According to EAM (force field), Pt2NiCu3 [C2/m] has a lowest optical phonon at the zone centre (negative if imaginary) of 80.55 cm⁻¹.
According to PET-OMat-S (machine-learned potential), lanthanum dicarbide [C2/m] has a bulk modulus of 72 GPa. As measured, LaC2 (tetragonal CaC2-type, I4/mmm) has a bulk modulus of 76.3 GPa (300 K, synchrotron powder XRD in diamond anvil cell).
At the PBEsol level, MgCd5SeTe5 [P3m1] (in the MgZn5SeTe5 lattice) shows a computed smallest direct gap of 0.938 eV.
According to HSE06, V2SnO6 [C2/c] has a computed smallest direct gap of 0.873 eV.
According to LDA, CeRuFe [Imma] has a net magnetic moment of 0.50 μB per atom.
According to r²SCAN, ordered Mg0.6Zn0.3Hg0.1S0.2Te0.8 [Cm] (+2% biaxial (100) strain at constant perpendicular cell length) has an energy relative to the unstrained cell of 5.037 meV/atom and a mean in-plane stress, positive in tension of 1.245 GPa.
At the vdW-DF-C09 level, ordered W0.5Mo0.5O3 [R3m] (biaxially strained by -1.5% in the (0001) plane) shows a hole mass (harmonic mean over directions) of 1.530 m_e.
According to LDA, W2VS3Se3 [Cm] (biaxially strained by -3% in the (100) plane) has a computed band gap of 0.00 eV.
According to HSE06, PbCdF4 [P4/mmm] has a volume of 15.3 Å³ per atom.
According to PBE0-1/3, Li4CdN2 [C2/m] (biaxially strained by +2.4% in the (0001) plane) (remark: doubtful) has an extinction coefficient at 589 nm of 0.000.
According to SCAN, Ti2PtNiGe2 [R3m] has a volume of 15.9 Å³ per atom.
At the HSE06 level, Zr2MnIn [P4/mmm] (under an applied pressure of 7.5 GPa) shows a density of states within about 0.2 eV of the Fermi level of 0.476 states/eV per atom, a spin polarisation near the Fermi level of -14.67 % and a largest spin moment on one atom of 4.357 μB.